Task: estimate the r²SCAN+rVV10 result for RbZnP (space group P6$_3$/mmc, #194).
Answer: formation energy -0.55 eV per atom

Q: What does r2SCAN give for LiV$_2$O$_4$ (space group Cm, #8)?
A: The formation energy is -2.56 eV per atom.

Task: estimate the r2SCAN result for LiSr$_2$H$_4$ (space group I4/mmm, #139).
Answer: formation energy -0.47 eV per atom

Task: estimate the PBE result for GdTa$_2$B$_6$ (space group P6/mmm, #191).
Answer: largest atomic moment 6.77 μB, magnetisation 0.00 T, size of the spin polarisation at Fermi level 0.0 % and lead of parallel spins over the best other order -2 meV per magnetic atom

Task: estimate the HSE06 result for potassium hexafluorozirconate (space group Fm$\bar{3}$m, #225).
Answer: volume 18.5 Å³ per atom
In experiments on K2ZrF6 (Cmcm), the volume is 14.46 Å³/atom (diffraction).

Task: estimate the r²SCAN+rVV10 result for MnFe$_2$S$_4$ (space group Fd$\bar{3}$m, #227).
Answer: volume 18.0 Å³ per atom

Q: What does r2SCAN give for Sr$_2$LaMn$_2$O$_7$ (space group I4mm, #107)?
A: The formation energy is -2.88 eV per atom.

Q: What does r²SCAN+rVV10 give for Eu$_2$MgH$_2$O$_2$ (space group I4/mmm, #139)?
A: The net magnetic moment is 2.00 μB per atom.

Task: estimate the r2SCAN result for Cm2Ti2O7 (space group Fd-3m).
Answer: volume 12.4 Å³ per atom

Task: estimate the r2SCAN result for ordered NiTe$_{0.5}$Se$_{1.5}$ (space group P2$_1$, #4) (spin-unpolarized).
Answer: density 7.27 g/cm³, cohesive energy 3.41 eV/atom and states at Fermi level 0.599 per eV per atom

Q: What does r²SCAN+rVV10 give for KCuZrSe$_3$ (space group Cmcm, #63)?
A: The net magnetic moment is 0.00 μB per atom.

Q: What does r2SCAN give for CaCu$_2$O$_3$ (space group Pmmn, #59)?
A: The calculated band gap is 1.16 eV.

Task: estimate the r2SCAN result for Cu$_3$Mn$_3$Ta$_2$O$_{12}$ (space group Cm, #8) (remark: the magnetic order is undecided).
Answer: largest atomic moment 4.15 μB, magnetisation 0.00 T and size of the spin polarisation at Fermi level 100 %

Q: What does HSE06 give for Si$_4$BiAs$_5$ (space group Cm, #8)?
A: The calculated band gap is 1.37 eV.

Task: estimate the r²SCAN+D4 result for Li$_3$MoCl$_6$ (space group R3m, #160).
Answer: density 2.75 g/cm³ and energy above competing phases 49 meV/atom

Q: What does r2SCAN give for Li$_2$BaMgN$_2$ (space group P$\bar{4}$m2, #115)?
A: The shear modulus is 26.2 GPa and the Young's modulus is 69.5 GPa.